Simulation summary

crystal, symmetry, functional, remark, result, experiment
Na2Cd2PSb, #160, GGA-PBEsol, -, density 4.821 g cm⁻³; avg. NN distance rNN 2.787 Å; a-axis lattice constant 4.698 Å; lattice parameter c 22.90 Å; average distance from the Na site to its 10 nearest neighbors 3.143 Å, -
Co4Ga3Al, #166, r²SCAN, -, density 8.567 g cm⁻³; avg. NN distance rNN 2.447 Å; a-axis lattice constant 4.014 Å; lattice parameter c 19.66 Å; average distance from the Al site to its 8 nearest neighbors 2.460 Å, -
ZFO (ZnFe2O4), #74, HSE, -, density 5.398 g cm⁻³; avg. NN distance rNN 1.933 Å; a-axis lattice constant 5.939 Å; b lattice parameter 5.917 Å; lattice parameter c 8.441 Å; average distance from the Zn site to its 6 nearest neighbors 2.095 Å, "ZnFe2O4 (spinel, Fd-3m): density = 5.33 g/cm³ (specific gravity)"
lead hafnate (PbHfO3), #148, r²SCAN, -, density 8.408 g cm⁻³; avg. NN distance rNN 2.114 Å; a-axis lattice constant 5.487 Å; lattice parameter c 19.71 Å; average distance from the Hf site to its 6 nearest neighbors 2.077 Å, -
AgNa2AsS4, #31, r²SCAN, -, density 2.987 g cm⁻³; avg. NN distance rNN 2.353 Å; a-axis lattice constant 7.867 Å; b lattice parameter 7.427 Å; lattice parameter c 6.793 Å; average distance from the Na site to its 4 nearest neighbors 2.750 Å, -
magnesium orthogermanate (Mg2GeO4), #164, GGA-PBEsol, -, density 3.991 g cm⁻³; avg. NN distance rNN 1.854 Å; a-axis lattice constant 5.995 Å; lattice parameter c 4.953 Å, "Mg2GeO4 (orthorhombic, Pnma): density = 4.02 g/cm³"
Sr2Bi2Se7, Imma, r²SCAN, -, density 5.616 g cm⁻³; avg. NN distance rNN 2.889 Å; a-axis lattice constant 11.03 Å; b lattice parameter 11.25 Å; lattice parameter c 10.92 Å; average first-shell bond length around the Se site 2.816 Å, -
LaAg2Cd2, #139, r²SCAN, -, density 7.949 g cm⁻³; avg. NN distance rNN 2.910 Å; a-axis lattice constant 4.442 Å; lattice parameter c 12.27 Å; average distance from the Cd site to its 5 nearest neighbors 2.782 Å, -
Li2Ba2AsBi, #187, HSE, -, density 5.260 g cm⁻³; avg. NN distance rNN 3.019 Å; a-axis lattice constant 4.805 Å; lattice parameter c 9.039 Å; average distance from the As site to its 3 nearest neighbors 2.774 Å, -
LaRuGe3, #107, r²SCAN, -, density 7.627 g cm⁻³; avg. NN distance rNN 2.569 Å; a-axis lattice constant 4.434 Å; lattice parameter c 10.14 Å; average distance from the Ru site to its 5 nearest neighbors 2.426 Å, -
InB4Sb5, Imm2, r²SCAN, -, density 6.123 g cm⁻³; avg. NN distance rNN 2.340 Å; a-axis lattice constant 3.832 Å; b lattice parameter 19.65 Å; lattice parameter c 5.525 Å; average distance from the B site to its 4 nearest neighbors 2.315 Å, -
Y3Mn3Zn2N2, #166, r²SCAN, -, density 5.754 g cm⁻³; avg. NN distance rNN 2.332 Å; a-axis lattice constant 6.308 Å; lattice parameter c 29.66 Å; average distance from the Mn site to its 2 nearest neighbors 2.073 Å, -
Cd3BeS2Te2, #6, HSE, -, density 5.138 g cm⁻³; avg. NN distance rNN 2.415 Å; a-axis lattice constant 7.293 Å; b lattice parameter 4.227 Å; lattice parameter c 7.438 Å; lattice angle β of the conventional cell 110.3 °, -
L10 MnPd, P4/mmm, GGA-PBEsol, not the ground state, density 9.270 g cm⁻³; avg. NN distance rNN 2.665 Å; a-axis lattice constant 2.962 Å; lattice parameter c 3.296 Å; average distance from the Mn site to its 12 nearest neighbors 2.764 Å, "a = 2.877, c = 3.585 Å (diffraction)"
Rb4Mg2SnSi, #38, r²SCAN, -, density 2.734 g cm⁻³; avg. NN distance rNN 3.220 Å; a-axis lattice constant 6.592 Å; b lattice parameter 11.34 Å; lattice parameter c 8.732 Å; average distance from the Rb site to its 15 nearest neighbors 4.158 Å, -
NaZn2AlSe4, #40, GGA-PBEsol, -, density 4.233 g cm⁻³; avg. NN distance rNN 2.435 Å; a-axis lattice constant 7.984 Å; b lattice parameter 8.151 Å; lattice parameter c 11.97 Å, -